First-principles data

Calculations on α-quartz silica (P3221) with r²SCAN yield a lowest optical phonon at the zone centre (negative if imaginary) of 129.1 cm⁻¹ and a mean electronic relative permittivity of 2.383. Measurements on SiO2 (P3221) find an electronic permittivity of 2.4 (α-quartz). Calculations on In8Se5S3 (P3m1) with PBE+D3(BJ) yield a mean distance to the nearest neighbour of 2.613 Å, a lattice constant a of 3.980 Å, a lattice constant c of 32.81 Å and a mean distance from the In site to its 4 nearest neighbours of 2.659 Å. Calculations on Cu5AuI6 (P3m1) (ε_biax = +2% in the (11-20) plane, all other strains zero) with GGA-PBEsol yield a mean in-plane stress, positive in tension of 1.954 GPa. Calculations on ZnMgO2 (P4/mmm) ((001) in-plane biaxial strain of -3%) with LDA+U yield a volume of 8.9 Å³ per atom. With rev-vdW-DF2, we obtain for PbGeCSe (P3m1) a density of states within about 0.2 eV of the Fermi level of 0.346 states/eV per atom and a mean Fermi velocity of 7.930 10⁵ m/s. With GGA-PBEsol, we obtain for ScMgSe2I (P2/m) an electron effective mass of 0.74 electron masses. With GGA-PBEsol, we obtain for Al8Fe4Th (I4/mmm) (uniaxial [110] strain of +1.5%) a mean transverse strain of -0.331 %. Calculations on GaInTe2 (I222) with LDA yield a volume of 28.2 Å³ per atom. Calculations on TiMo3N4 (P-6m2) (+3% biaxial strain in the (11-20) plane) with PET-MAD-S 1.6 (machine-learned potential) yield a volume of 10.4 Å³ per atom. With MACE-MPA-0 (machine-learned potential), we obtain for PdCs2I6 (I4/mmm) ((001) in-plane biaxial strain of +1%) an energy relative to the unstrained cell of 0.676 meV/atom and a mean in-plane stress, positive in tension of 0.229 GPa. With GGA-PBE, we obtain for HfTiCrN3 (P3m1) ((0001) in-plane biaxial strain of -1%) a density of states within about 0.2 eV of the Fermi level of 0.382 states/eV per atom, a spin polarisation near the Fermi level of 3.13 %, a largest spin moment on one atom of 2.218 μB, an energy relative to the unstrained cell of 3.129 meV/atom and a mean in-plane stress, positive in tension of -5.057 GPa. Calculations on B2 cobalt aluminide (Pm-3m) with GGA-PBE yield an elastic constant C44 of 141.0 GPa, a Poisson's ratio (Hill average) of 0.246, a longitudinal speed of sound in a polycrystal of 7.279 km/s, a transverse speed of sound in a polycrystal of 4.221 km/s and an elastic Debye temperature of 616.4 K. When CoAl (Pm-3m) is measured, the Debye temperature is 630 K (calorimetric, adiabatic low-temperature calorimetry). Calculations on K2LiMn3F12 (C2/m) with PBE+U yield a volume of 15.5 Å³ per atom. With GGA-PBEsol, we obtain for HfSn2SiO8 (Cmm2) (-2.25% uniaxial strain along [010], other dimensions held) a hole mass (harmonic mean over directions) of 1.634 m_e, an energy relative to the unstrained cell of 9.264 meV/atom and a uniaxial stress, positive in tension of -11.74 GPa. Calculations on TiSiC2 (Cm) (at 6 GPa) with TPSS yield a hole mass (harmonic mean over directions) of 0.776 m_e. With r²SCAN, we obtain for VCuAgO4 (Pnma) a magnetic moment of 0.00 μB per atom. Calculations on BiAsN2F2 (C2/c) (shear strain of +4.5% between the [001] and [010] directions) with PBE0@PBE yield a theoretical band gap of 3.81 eV. With GGA-PBEsol, we obtain for SnSi2O6 (C2) (remark: doubtful: it includes the strain energy of another functional's geometry) a formation energy of -2.29 eV per atom. Calculations on FeCdMg6O8 (P4/mmm) ((001) in-plane biaxial strain of +0.5%) with GGA-PBE yield a largest spin moment on one atom of 3.548 μB, an energy relative to the unstrained cell of 0.155 meV/atom and a mean in-plane stress, positive in tension of 1.015 GPa. Calculations on InGaAl2N4 (Pm) with HSE06@PBE yield a theoretical band gap of 2.72 eV. Calculations on perovskite lanthanum lutetium oxide (uniaxial [001] strain of +3%) with GGA-PBEsol yield a lattice constant a of 5.924 Å, a lattice constant b of 8.253 Å, a lattice constant c of 5.957 Å, a density of 8.254 g/cm³, a mean distance to the nearest neighbour of 2.241 Å and a shortest distance from Lu to its first shell of neighbours of 2.209 Å. With PBE+U, we obtain for Co2K2Rb4O5 (C2/m) a volume of 21.9 Å³ per atom. With PBE+U, we obtain for MnZnCsF6 (Imma) a magnetic moment of 0.00 μB per atom. With GGA-PBEsol, we obtain for In3AlN4 (C2/m) (+2% uniaxial strain along [001], other dimensions held) a mean distance to the nearest neighbour of 2.176 Å, a shortest distance from Al to its first shell of neighbours of 2.090 Å and a longest distance from Al to its first shell of neighbours of 2.276 Å. Calculations on CeAsS (P4/nmm) with r²SCAN yield a theoretical band gap of 0.00 eV. With r²SCAN, we obtain for VTaO5 (P2/m) (remark: doubtful) an electron effective mass of 0.72 electron masses. With RPBE, we obtain for HgCd3STe3 (Pm) ((100) in-plane biaxial strain of +0.5%) a volume of 34.6 Å³ per atom. With SevenNet-0 (machine-learned potential), we obtain for TaSiC2 (P63mc) a volume of 12.2 Å³ per atom. Calculations on B-phase vanadium dioxide (uniaxial [100] strain of -1%) with vdW-DF-cx yield a theoretical band gap of 0.00 eV. Measurements on VO2 (C2/m) find a band gap of 0.6 eV (give or take 0.1, in a phase that strain holds, at an unstated temperature, by infrared spectroscopy and ellipsometry, on a twinned crystal). With r2SCANh, we obtain for hexagonal La2O3 (P-3m1) a theoretical band gap of 5.11 eV. Experiment gives it a band gap of 5.5 eV (optical edge). Calculations on MoW (Cmmm) (ε_biax = -3.6% in the (001) plane, all other strains zero) with GGA-PBE yield a mean distance to the nearest neighbour of 2.655 Å, a shortest distance from Mo to its first shell of neighbours of 2.655 Å and a longest distance from Mo to its first shell of neighbours of 2.711 Å. With GGA-PBE, we obtain for MnMg3Te4 (P-4m2) (ε_biax = +2.25% in the (001) plane, all other strains zero) a mean distance to the nearest neighbour of 2.824 Å, a shortest distance from Mg to its first shell of neighbours of 2.854 Å and a longest distance from Mg to its first shell of neighbours of 2.860 Å.